Calculated properties

HSE06 run on gamma-stannous fluoride finished: theoretical band gap = 4.16 eV
evGW0 run on KSbO2 in Pbcm finished: theoretical band gap = 4.91 eV
HSE06 run on MnLiSb in P4/nmm finished: theoretical band gap = 1.33 eV
HSE06 run on ZnBa2F6 in I4/mmm finished: theoretical band gap = 7.34 eV
HSE06 run on BaN3Br in P21/m finished: theoretical band gap = 5.20 eV
r²SCAN run on NiCoTbSi6 in Cmcm (remark: 4f levels left out) finished: theoretical band gap = 0.00 eV
r²SCAN+rVV10 run on Sn2CaF6 in P-1 finished: theoretical band gap = 3.66 eV
HSE06 run on MoSI in F-43m finished: theoretical band gap = 1.71 eV
r²SCAN+rVV10 run on vacancy-ordered double perovskite rubidium hexabromoplatinate in Fm-3m finished: theoretical band gap = 1.30 eV
r²SCAN run on ThCoAsH2 in P63/mmc finished: theoretical band gap = 0.00 eV
r²SCAN run on MoTiK2O6 in R3m finished: theoretical band gap = 2.26 eV
HSE06 run on NbSnCl7 in Cm finished: theoretical band gap = 2.54 eV
HSE06 run on VLiCs2O4 in Cmc21 finished: theoretical band gap = 5.64 eV; vs experiment: band gap = 3.7 eV (orthorhombic Cmc21, powder, UV-vis-NIR diffuse reflectance)
r²SCAN run on Cu2HfSi2 in I4/mmm finished: theoretical band gap = 0.00 eV
HSE06 run on CsBi(SO4)2 in P321 finished: theoretical band gap = 5.93 eV
DD-r²SCANH with spin-orbit coupling run on sodium tin bromide (NaSnBr3) in P63 finished: theoretical band gap = 3.23 eV
HSE06 run on titanyl sulfate (TiO(SO4)) in Pnma finished: theoretical band gap = 4.92 eV
HSE06 run on monoclinic Cu2SiS3 finished: theoretical band gap = 2.46 eV; vs experiment: band gap = 2.56 eV (powder)
HSE06 run on CsCl-type potassium iodide finished: theoretical band gap = 4.41 eV; vs experiment: KI (rocksalt, Fm-3m): band gap = 6.0 eV
HSE06 run on TlGeI2Br in Pc finished: theoretical band gap = 1.43 eV
PBEsol run on ZnBaLi8 in P-6 finished: theoretical band gap = 0.00 eV
GW (G₀W₀@r²SCAN) run on zinc chromate (ZnCrO4) in Cmcm, start: r²SCAN finished: theoretical band gap = 3.85 eV
HSE06 run on Ta2O3Cl4 in Pnma finished: theoretical band gap = 4.08 eV
HSE06 run on samarium oxyiodide (SmOI) in P4/nmm (remark: 4f levels left out) finished: theoretical band gap = 4.61 eV
HSE06 run on cadmium titanate (CdTiO3) in Pnma finished: theoretical band gap = 3.73 eV; vs experiment: band gap = 2.8 eV (powder, diffuse reflectance)
r²SCAN run on BeCaC in P63/mmc finished: theoretical band gap = 0.00 eV
PBEsol run on Hg2SrLi2 in I4/mmm finished: theoretical band gap = 0.00 eV
r²SCAN+rVV10 run on Ti2CdO5 in Cmcm finished: theoretical band gap = 3.04 eV
r²SCAN+rVV10 run on NbP in Fm-3m finished: theoretical band gap = 0.00 eV; vs experiment: NbP (I41md): band gap = 0 eV (a metal, no gap)
HSE06+D3 run on AgSbI4 in C2/m finished: theoretical band gap = 1.92 eV
G0W0 with spin-orbit coupling run on BiPO4 in I41/amd finished: theoretical band gap = 5.84 eV; vs experiment: BiPO4 (phase not stated): optical gap = 4.2 eV (Tauc-type extrapolation, hydrothermal powder, UV-Vis diffuse reflectance)
r²SCAN run on Nb2TiUO10 in Fddd finished: theoretical band gap = 2.51 eV